First-principles data

| Compound | Symmetry | Case | observed | Theory | Calculated energy band gap [eV] |
|---|---|---|---|---|---|
| Ba₂SrTi₃O₉ | Cmmm, #65 | - | - | RPBE | 1.8 |
| In₂AlAs₃ | Imm2, #44 | fixed In₂GaAs₃ cell | - | HSE03 | 1.0 |
| Zr₄CoHg | I422, #97 | - | - | rev-vdW-DF2 | 0.0 |
| HfMoN₂ | P6̄m2, #187 | (0001) plane strained biaxially by -1.5% | - | PBE | 0.0 |
| ordered In₀.₇₅Ga₀.₂₅Se₀.₇₅S₀.₂₅ | P3m1, #156 | (0001) plane strained biaxially by +2% | - | r2SCAN+rVV10 | 0.6 |
| SnCdO₂ | P4mm, #99 | fixed SnZnO₂ cell | - | HSE06@PBE | 1.1 |
| cubic Ba2BiTaO6 | Fm-3m | +2% uniaxial strain along [001] | Ba2BiTaO6 (R-3): band gap = 3.2 eV (film, 40 nm, optical absorption) | PBE | 2.7 |
| InNbO4 | Pmn21 | on the lattice of BiNbO4 | - | PBE | 3.3 |
| hexagonal WO₃ | P6/mmm, #191 | P = 15 GPa | WO3 (hexagonal, P6/mmm): band gap = 2.74 eV (nanostructure, UV-vis diffuse reflectance) | PBEsol | 0.7 |
| TaV₃N₄ | R3̄m, #166 | - | - | LDA | 0.0 |
| wurtzite GaN | P6₃mc, #186 | (0001) plane strained biaxially by -1.5% | unstrained GaN (wurtzite, P63mc): band gap = 3.4 eV (at Γ) | r2SCAN | 2.4 |
| ordered In₀.₅Al₀.₅P₀.₅As₀.₅ | Pmm2, #25 | (001) plane strained biaxially by -1.5% | - | HSE06@PBE | 1.7 |
| BiSbS3 | R3m | - | - | PBE+D3(BJ) | 0.4 |
| BiSbTe | P3m1, #156 | - | - | PBE+D3(BJ) | 0.0 |
| RuPt | P4/mmm, #123 | (001) plane strained biaxially by -1.6% | - | r2SCAN | 0.0 |
| Ga4TeSe3 | P3m1 | - | - | rev-vdW-DF2 | 0.3 |
| MgY4ScRu2 | R-3m | - | - | PBE | 0.0 |
| TiSiO4 | Cmmm | +1.6% biaxial strain in the (001) plane | - | HSE06 | 2.7 |
| ordered ScGa₀.₅Al₀.₅O₃ | P6̄m2, #187 | - | - | rSCAN | 3.9 |
| cubic perovskite PbSnO₃ | - | - | PbSnO3 (Fd-3m): band gap = 2.8 eV (powder, UV-vis diffuse reflectance) | GW (G0W0@PBE) | 2.8 |
| GaS | - | atomically thin sheet | - | HSE06@PBE | 3.3 |
| InPS4 | I-4 | at 2 GPa | InPS4 (I-4) at ambient pressure: band gap = 3.44 eV | HSE06@PBE | 3.3 |
| HfNb2MoN4 | Cm | +1.5% uniaxial strain along [001], other dimensions held | - | PBE | 0.0 |
| ordered AlAs₀.₅Sb₀.₅ | R3m, #160 | (0001) plane strained biaxially by +1.5% | - | LDA | 0.4 |